First-principles data

- ordered In<sub>0.25</sub>Ga<sub>0.75</sub>S in Pm, monoclinic: DFT-PBEsol mean electronic relative permittivity 9.318, long-wavelength refractive index (mean over directions) 3.053
- D022-TiGa<sub>3</sub>(100), 5.7 Å film: DFT-PBEsol (remark: doubtful: it includes the strain energy of another functional's geometry) surface energy 1.68 J/m²
- W<sub>2</sub>Mo(001) in Fmmm, orthorhombic, 13.5 Å film: DFT-PBEsol work function 4.88 eV
- HfNi<sub>3</sub> in R-3m, rhombohedral: SevenNet-0 (machine-learned potential) formation energy -0.52 eV per atom; vs observed: HfNi3 (P63/mmc): formation enthalpy = -200 kJ/mol